Calculated properties

Ag5Cu [P-3m1] | optB88-vdW | volume: 17 Å³/atom
GaB2N2P [I-4m2] | PET-OMat-S (machine-learned potential) | volume: 10 Å³/atom
Y3Ag2In [P4/mmm] | SOGGA | volume: 24 Å³/atom
GaAl2P3 [Imm2], +1% [100] uniaxial strain | PET-OMat-S+D3(BJ) (machine-learned potential) | volume: 20 Å³/atom
MgPb3S3Se [R3m] | r2SCAN | volume: 25 Å³/atom
ordered Ti3In0.5Ga0.5 [P-6m2] | r2SCAN | volume: 17 Å³/atom
NbCr3C4 [Pm-3m] | SevenNet-0 (machine-learned potential) | volume: 9 Å³/atom
CaLiSn [I4/mmm] | r2SCAN | volume: 26 Å³/atom
RbK2InCl4 [P2/m], -0.75% biaxial strain in the (001) plane | LDA | volume: 30 Å³/atom
SrMg6Al2 [P4/mmm] | r2SCAN | volume: 24 Å³/atom
MgBeGe2As4 [I-4] | PBEsol | volume: 22 Å³/atom
potassium aurate [Cmcm], biaxial ε_∥ = -0.75%, (001) plane | optB88-vdW | volume: 19 Å³/atom; vs measured: unstrained KAuO2 (Pmmm): volume = 15.75 Å³/atom (diffraction)
In5As4Sb [R3m], at 1 GPa | PBEsol | volume: 29 Å³/atom
Ti2MoAl [Ama2] | HSE06 | volume: 16 Å³/atom
AgPbSeF [P4/nmm], biaxial ε_∥ = -1.5%, (001) plane | CHGNet 0.3.0 (machine-learned potential) | volume: 21 Å³/atom
ScCuIn [P63/mmc] | PBEsol | volume: 18 Å³/atom
tetragonal platinum(II) sulfide | GFN1-xTB (tight binding) (remark: doubtful: it relaxed to a cell whose proportions differ from the given one's by over 8%) | volume: 19 Å³/atom; vs measured: volume = 18.36 Å³/atom (diffraction)
MnSnF6 [Fm-3m] | PBEsol (remark: not the ground state) | volume: 17 Å³/atom; vs measured: MnSnF6 (R-3): volume = 14.93 Å³/atom (diffraction)
WTiSi3C5 [P3m1] | PBEsol | volume: 11 Å³/atom
calcium bromide [Fm-3m] | PET-MAD-S 1.6+D3(BJ) (machine-learned potential) | volume: 30 Å³/atom; vs measured: CaBr2 (Pnnm): volume = 32.74 Å³/atom (diffraction)
Ta3MoO6 [R3] | r2SCAN | volume: 11 Å³/atom
ordered In0.5Al0.5P [P-4m2], at 1.5 gigapascals | HSE06 | volume: 23 Å³/atom
SrRh2Sn2 [Fmmm] | r2SCAN | volume: 23 Å³/atom
AgNCO [P21/m] | HSE06+D3 | volume: 16 Å³/atom; vs measured: volume = 14.89 Å³/atom (diffraction)